Calculated properties

We ran vdW-DF-cx on the (010) KBr$_2$ surface (C2/m) (film thickness 4.9 Å) and found that its theoretical lowest direct band-gap energy E$_{dir}$ is 2.341 eV. We ran HSE06 hybrid DFT on the (100) ordered Cd$_{0.5}$Zn$_{0.5}$S surface (Pmn2$_1$) (film thickness 5.9 Å) and found that its theoretical lowest direct band-gap energy E$_{dir}$ is 3.289 eV. We ran mBEEF on the (100) K$_2$CdGeSe$_4$ surface (I-42m) (film thickness 11.9 Å) and found that its theoretical lowest direct band-gap energy E$_{dir}$ is 2.535 eV. We ran optPBE-vdW on the (001) ordered Ge$_{0.6}$Si$_{0.4}$ surface (I4$_1$/amd) (H-terminated 13.9 Å slab) and found that its theoretical lowest direct band-gap energy E$_{dir}$ is 0.954 eV. We ran HSE06 hybrid DFT on HfSn$_2$SiO$_8$ (Immm) and found that its theoretical lowest direct band-gap energy E$_{dir}$ is 4.020 eV. When the (100) surface of RbNa2AuO2 (Pnnm) (11.2 Å film) is calculated with HISS+SOC, the theoretical lowest direct band-gap energy E$_{dir}$ is 2.794 eV. When a (010)-oriented slab of BeZnS$_2$ (thickness ≈ 12 Å, indexed as {10-10} in the underlying hexagonal cell, Te substituted for the outermost S) is calculated with HSEsol, the theoretical lowest direct band-gap energy E$_{dir}$ is 2.141 eV. When the (11-20) facet of barium hexafluoronickelate(IV) (R-3m) (film thickness 3.7 Å) is calculated with HSE06 hybrid DFT, the theoretical lowest direct band-gap energy E$_{dir}$ is 4.252 eV. We ran DFT (PBEsol) on the (100) surface of Na2TlPS4 (I-42m) (14.1 Å film) and found that its theoretical lowest direct band-gap energy E$_{dir}$ is 2.382 eV. When a (100)-oriented slab of CsHSe (thickness t ≈ 10 Å (ordered-cell indices)) is calculated with HSE06 hybrid DFT, the theoretical lowest direct band-gap energy E$_{dir}$ is 3.547 eV. We ran HSE06 hybrid DFT on the (100) Ag$_2$CuInSe$_4$ surface (I-42m) (film thickness 3.6 Å) and found that its theoretical lowest direct band-gap energy E$_{dir}$ is 0.987 eV. When the (010) ZnBi$_2$O$_4$ surface (C2/m) (film thickness 5.1 Å) is calculated with HSE12s+SOC, the theoretical lowest direct band-gap energy E$_{dir}$ is 2.816 eV. When the (11-20) surface of Li2BaSrBi2 (P-3m1) (4.9 Å film) is calculated with HSE12s, the theoretical lowest direct band-gap energy E$_{dir}$ is 0.925 eV. We ran HISS on the (010) surface of AgGaTe2 (P21/c) (8.2 Å film) and found that its theoretical lowest direct band-gap energy E$_{dir}$ is 2.256 eV. When bulk AgGaTe2 (chalcopyrite, I-42d) is measured, the band gap is 1.32 eV (298 K, direct). When Zn2SeTe (I-42d) is calculated with r2SCAN+rVV10, the theoretical lowest direct band-gap energy E$_{dir}$ is 1.766 eV. When ZnSe0.5Te0.5 (alloy, F-43m) is measured, the band gap is 2.3 eV. We ran HSE06 hybrid DFT on CdZn3S4 (Cm) and found that its theoretical lowest direct band-gap energy E$_{dir}$ is 2.872 eV. When Cd0.25Zn0.75S (alloy, P63mc) is measured, the band gap is 3.2 eV (film, optical absorption). When Na$_6$OTe$_2$ (P-3m1) is calculated with HSE06 hybrid DFT, the theoretical lowest direct band-gap energy E$_{dir}$ is 2.402 eV. When the (110) surface of SrScCuSeTe2 (Cmcm) (7.9 Å film) is calculated with HSE06 hybrid DFT, the theoretical lowest direct band-gap energy E$_{dir}$ is 2.037 eV. We ran HSE12s on the (11-20) rubidium hydrogen sulfide surface (R3m) (film thickness 15.5 Å) and found that its theoretical lowest direct band-gap energy E$_{dir}$ is 3.946 eV. When Rb$_2$PbO$_3$ (Pnma) is calculated with HSE06 hybrid DFT, the theoretical lowest direct band-gap energy E$_{dir}$ is 2.776 eV. When Mg$_3$WO$_6$ (P2$_1$/c) is calculated with HSE06 hybrid DFT, the theoretical lowest direct band-gap energy E$_{dir}$ is 4.779 eV. We ran DFT (PBEsol) on the (100) K$_2$CdSiTe$_4$ surface (I-42m) (film thickness 8.5 Å) and found that its theoretical lowest direct band-gap energy E$_{dir}$ is 1.629 eV. We ran rVV10 on La$_2$PbI$_2$ (P-3m1) and found that its theoretical lowest direct band-gap energy E$_{dir}$ is 0.324 eV. We ran HSE06 hybrid DFT on SrCaGe (F-43m) and found that its theoretical lowest direct band-gap energy E$_{dir}$ is 0.922 eV. When In$_3$Al$_2$P$_4$As (Imm2) is calculated with HSE06 hybrid DFT, the theoretical lowest direct band-gap energy E$_{dir}$ is 2.024 eV. When the (110) Mg$_2$Si$_3$O$_8$ surface (C2/m) (film thickness 14.2 Å) is calculated with r2SCAN meta-GGA, the theoretical lowest direct band-gap energy E$_{dir}$ is 5.217 eV. When the (001) Sc$_2$MoO$_6$ surface (P4$_2$/mnm) (film thickness 13.9 Å) is calculated with HISS, the theoretical lowest direct band-gap energy E$_{dir}$ is 3.708 eV. When the (001) K$_2$TlBr$_3$ surface (Immm) (film thickness 13.9 Å) is calculated with DFT-LDA, the theoretical lowest direct band-gap energy E$_{dir}$ is 3.398 eV. When the (11-20) RbNbCl$_6$ surface (R-3m) (film thickness 14.4 Å) is calculated with r2SCAN+rVV10, the theoretical lowest direct band-gap energy E$_{dir}$ is 2.260 eV. When the (11-20) MgAcReO$_6$ surface (P312) (film thickness 10.5 Å) is calculated with HSE06 hybrid DFT, the theoretical lowest direct band-gap energy E$_{dir}$ is 2.081 eV. When the (11-20) surface of Na4AgI5 (R-3m) (6.7 Å film) is calculated with DFT (PBEsol), the theoretical lowest direct band-gap energy E$_{dir}$ is 2.164 eV. We ran r2SCAN meta-GGA on the (110) LiSb$_3$O$_4$Cl$_2$ surface (Amm2) (film thickness 7.5 Å) and found that its theoretical lowest direct band-gap energy E$_{dir}$ is 3.239 eV.